Calculated properties

compound; symmetry; system; experiment; functional; remark; volume per atom [Å^3/atom]
SnSe; P3m1, #156; under biaxial strain of +1.2% in the (0001) plane; unstrained SnSe (Fm-3m): volume 27.27 Å³/atom (diffraction); rVV10; doubtful: it relaxed to a cell whose proportions differ from the given one's by over 8%; 31.6